crystal, symmetry, case, theory, remark, result, lab value
MgCd2Se3 (magnesium cadmium selenide), No. 156, -, GGA-PBE, doubtful, "orientationally averaged electronic relative permittivity εr,∞ 6.635; polarization-averaged long-wavelength refractive index 2.576", -
Al3As2P, No. 156, -3% uniaxial strain along [11-20], GGA-PBE, -, total energy per atom referenced to zero strain 7.466 meV per atom; axial stress under uniaxial loading (tensile positive) -3.539 GPa, -
Fe-Co-Pt-Ni compound FeCoPtNi, No. 47, +1.5% biaxial strain in the (001) plane, rVV10, -, density of states within about 0.2 eV of the Fermi energy 0.702 states/eV per atom; mean Fermi speed 3.426 10⁵ m/s; spin polarisation of the electronic states near the Fermi level -51.62 %; maximum spin magnetic moment on a single atom 2.887 μB, -
B3 MgO, -, -, LDA, -, ΔHf -2.88 eV per atom, "MgO (Fm-3m): formation enthalpy = -601.7 kJ/mol (298 K, Kubaschewski thermochemical tables)"
Ti-W-Nb-Co compound TiWNb2Co8, No. 156, -, SevenNet-0 (machine-learned potential), -, average volume per atom 12.5 Å³ per atom, -
ordered AlP0.2As0.8, No. 160, -, PET-OMat-S (machine-learned potential), -, G_VRH 40.90 GPa; E_VRH 102.8 GPa; c11 132.0 GPa; c12 43.81 GPa; c13 34.86 GPa; c33 141.5 GPa, -
D022 GaMn3, No. 139, "+3% uniaxial strain along [100], other dimensions held", GGA-PBE, -, net magnetization 0.43 Bohr magnetons per atom, "unstrained GaMn3 (D022, I4/mmm): saturation moment per atom = 0.26 μB"
InGaAl2O6, R3, -2.4% biaxial strain in the (10-10) plane, LDA, -, total energy per atom referenced to zero strain 14.01 meV per atom; mean in-plane stress σ∥ (positive = tensile) -9.990 GPa, -
Ti, Im-3m, -, GFN1-xTB (tight binding), -, total energy relative to the hexagonal close-packed (A3) phase 132.3 meV per atom, -
As2Br2HfTi, -, "2D sheet, +4% biaxial strain in its plane", PET-MAD-S 1.6+D3(BJ) (machine-learned potential), -, "total energy per atom referenced to zero strain 26.02 meV per atom; average in-plane stress σ2D (+ tensile, − compressive) 2.320 N/m", -
ordered Nb0.25Ta0.75Ge, No. 47, -, GGA-PBE, -, density of states within about 0.2 eV of the Fermi energy 0.458 states/eV per atom, -
ZnIn2Te4, I-4, +1% biaxial strain in the (001) plane, PET-OMAD-S (machine-learned potential), -, total energy per atom referenced to zero strain 0.857 meV per atom; mean in-plane stress σ∥ (positive = tensile) 0.417 GPa, -
FeO6RuSb2, No. 12, at 20 GPa, GGA-PBE, -, longest Fe–X distance (X = first-shell neighbor) 1.919 Å; relative volume variation -14.33 %, -
cubic Br3PbRb, No. 221, -, GGA-PBEsol, -, direction-averaged hole mass mh (harmonic mean) 0.125 m_0, -
ordered In0.5Al0.5Sb, No. 156, "-1.5% biaxial strain in the (0001) plane, other dimensions held", GGA-PBEsol, -, conduction-band effective mass 0.05 m_0, -
Al2As5Ga4P, No. 8, +1.5% biaxial strain in the (100) plane, GFN1-xTB (tight binding), -, total energy per atom referenced to zero strain 3.752 meV per atom; mean in-plane stress σ∥ (positive = tensile) 1.737 GPa, -
YNbC2, R-3m, -, GGA-PBEsol, -, theoretical density 6.634 g cm⁻³; mean distance to the closest neighbouring atom 2.298 Å; cell length a 3.276 Å; c-axis length 16.63 Å; mean bond length between the Y site and its 6 nearest neighbours 2.451 Å, -
ordered Al0.25Ga0.75Sb, No. 215, -, GGA-PBEsol, -, cell length a 6.127 Å; theoretical density 5.220 g cm⁻³; mean distance to the closest neighbouring atom 2.652 Å, -
ordered Hf0.5Zr0.5S2, No. 115, -, GW (G0W0@PBE), -, theoretical band gap 1.54 eV, -
W2MoSi6 (tungsten molybdenum silicide), No. 12, -0.5% biaxial strain in the (010) plane, r²SCAN, -, theoretical band gap 0.00 eV, -
hexagonal La2O3, No. 164, -, MS2, -, min. optical phonon freq. at Γ (imag. as negative) 101.5 1/cm, -
YbC6 (ytterbium carbide), No. 194, "-2.25% biaxial strain in the (0001) plane, other dimensions held", PET-OMat-S (machine-learned potential), without LO-TO splitting, highest optical phonon frequency at Γ 1616 1/cm, "unstrained YbC6 (stage-1 graphite intercalation compound, P63/mmc): highest zone-centre phonon = 1515 cm⁻¹ (300 K, micro-Raman)"
Na2NiTiO4 (sodium nickel titanium oxide), No. 10, +0.75% biaxial strain in the (100) plane, GGA-PBE, -, theoretical band gap 0.98 eV, -
GaS (gallium sulfide), -, 2D sheet, GGA-PBE, -, E_vac − E_VBM 6.19 eV, -